DFT results

Formula  Symmetry  System  Method  Remark  Result  experiment
AlFe4VSi2  R-3m, no. 166  R-3m order with 50% unlike pairs  MACE-MPA-0 (machine-learned potential)  -  elastic Debye temperature 649.6 K  -
CdGeI4  C2/m, no. 12  at 6 GPa  r2SCANh  -  calculated band gap 2.31 eV  -
Fe2ReSi  Fm-3m, no. 225  -  PET-OMat-S (machine-learned potential)  -  energy of formation -0.06 eV/atom  -
L12 Fe3Ge  -  +2% biaxial strain in the (001) plane  r²SCAN  -  density of states within about 0.2 eV of the Fermi level 0.396 states/eV per atom; mean Fermi velocity 5.254 10⁵ m/s; spin polarisation near the Fermi level 4.18 %; largest spin moment on one atom 2.737 μB; energy relative to the unstrained cell 4.690 meV/atom; mean in-plane stress, positive in tension 3.036 GPa  unstrained Fe3Ge (Pm-3m): ordered moment = 2.2 μB (for Fe, magnetization and Mossbauer spectroscopy)
BeCd2Te2Se  Cm  -  PBEsol  doubtful  mean electronic relative permittivity 8.321; long-wavelength refractive index (mean over directions) 2.885  -
ordered Cd0.2Hg0.8Se  I-4, no. 82  -  PET-OMAD-S (machine-learned potential)  -  lowest optical phonon at the zone centre (negative if imaginary) 20.58 cm⁻¹  -
InAs7O12  P1, no. 1  -  HSE06+D3(BJ)  -  calculated smallest direct gap 3.469 eV  -
ε-SnCu3  Pmmn, no. 59  +2.4% uniaxial strain along [010]  r²SCAN  -  lattice constant a 4.252 Å; lattice constant b 5.605 Å; lattice constant c 4.757 Å; density 9.062 g/cm³; mean distance to the nearest neighbour 2.618 Å; shortest distance from Cu to its first shell of neighbours 2.588 Å  SnCu3 (Pmmn): a = 4.32, b = 5.49, c = 4.74 Å (diffraction, on the paper's own axes); unstrained SnCu3 (orthorhombic Cu3Ti type, Pmmn): density = 8.9 g/cm³
InGeS3  P-31m, no. 162  -  HSE06+D3(BJ)  -  volume 21.4 Å³/atom  -
FePt6Ag  P4/mmm  -  SevenNet-l3i5 (machine-learned potential)  -  energy of formation -0.01 eV/atom  -
InZnCe  P63/mmc, no. 194  -  LDA (VWN)  -  net moment 0.21 μB/atom  -
NbHf2Se3Te3  P3m1, no. 156  -  MS-PBEl  -  calculated band gap 0.00 eV  -